crystal, symmetry, case, functional, remark, result, lab value
Ti3Ta2Nb3C4 (titanium tantalum niobium carbide), #156, biaxially strained by +1.2% in the (0001) plane, vdW-DF2, -, N(E) within ~0.4 eV of EF 0.729 states/eV per atom, -
IrRu3 intermetallic, #65, 4 GPa, r2SCAN, -, net magnetic moment μ 0.77 μB/atom, -
TiSi2O6, C222, -, PBE, -, cell volume per atom 16.0 Å³/atom, -
B2PN, -, "sheet, -1.6% uniaxial strain along a shortest lattice vector", PBE, -, directional harmonic mean hole mass ⟨1/mh*⟩⁻¹ 0.300 m0; strain energy 5.074 meV atom⁻¹; uniaxial membrane stress (negative in compression) -2.749 N/m, -
Sn3S4Se2, -, "two-dimensional crystal, uniaxially strained in-plane by +1.5%, normal to a shortest lattice vector, remaining dimensions unchanged", PBE+D3, -, electron effective mass 0.36 m0, -
Ge3Si, R-3m, +1% biaxial strain in the (0001) plane, PBE, -, unit cell dimension a 4.057 angstrom; lattice parameter c 39.19 angstrom; density ρ 4.387 g cm⁻³; average nearest-neighbor distance 2.451 angstrom; minimum distance from Si to its nearest neighbors 2.365 angstrom; longest Si–neighbour distance in the first coordination sphere 2.467 angstrom, -
SrAgSH, #129, -, SevenNet-0 (machine-learned potential), doubtful: it relaxed to a cell whose proportions differ from the given one's by over 8%, frequency of the lowest Γ-point optical mode (negative values denote imaginary frequencies) 44.18 cm^-1, -
B20 MnSi, P213, "+1.6% uniaxial strain along [111], other dimensions held", r2SCAN, "doubtful: the run may have ended in a false, metastable or unconverged electronic or spin state", N(E) within ~0.2 eV of EF 0.437 states/eV per atom; spin polarization near the Fermi level 0.25 %; largest atomic spin magnetic moment 2.177 Bohr magnetons, "unstrained MnSi (B20, P213): ordered moment 0.4 μB (for Mn, approximate, low-temperature helical phase)"
CuAsBr4, #12, -, PBE+D3(BJ), -, unit cell dimension a 12.44 angstrom; unit cell dimension b 3.763 angstrom; lattice parameter c 6.719 angstrom; density ρ 4.879 g cm⁻³; average nearest-neighbor distance 2.637 angstrom; conventional-cell β 97.37 °, -
layered LiCoO2, R-3m, +0.5% uniaxial strain along [0001], vdW-DF-cx, without LO-TO splitting, highest phonon wavenumber at q = 0 (without LO–TO splitting) 578 cm^-1, "unstrained LiCoO2 (rhombohedral layered, R-3m): highest zone-centre phonon 595 cm⁻¹ (Raman spectroscopy)"
ZrTiPt2Si4, Pm, +1.5% biaxial strain in the (010) plane, PBE, -, longest Pt–neighbour distance in the first coordination sphere 2.833 angstrom; strain perpendicular to the (010) plane -1.628 %, -
BaCaZr2O6 (barium calcium zirconium oxide), #121, fixed SrCaZr2O6 cell, HSE06@PBE, -, theoretical lowest direct band-gap energy E_dir 5.671 eV, -
Li4BaN2 (lithium barium nitride), #141, biaxially strained by -0.5% in the (110) plane, PBEsol, -, theoretical lowest direct band-gap energy E_dir 1.032 eV, -
Mn2P2S3Se3, #8, biaxially strained by -1% in the (001) plane, LDA, -, largest atomic spin magnetic moment 4.397 Bohr magnetons; strain energy 1.705 meV atom⁻¹; average in-plane stress (tensile positive) -1.381 GPa, "unstrained MnPS1.5Se1.5 (alloy, layered rhombohedral, MnPSe3 type, R-3): ordered moment 4.37 μB (for Mn, 15 K, neutron magnetic PDF)"
MnP-type platinum monogermanide, -, shear strain of +6.75% between the [001] and [010] directions, SevenNet-l3i5 (machine-learned potential), -, strain energy 5.910 meV atom⁻¹; shearing stress 1.633 GPa, -
Hf3Cr3CN5, #156, -, PBE, -, N(E) within ~0.4 eV of EF 0.375 states/eV per atom; spin polarization near the Fermi level 14.37 %; largest atomic spin magnetic moment 2.606 Bohr magnetons, -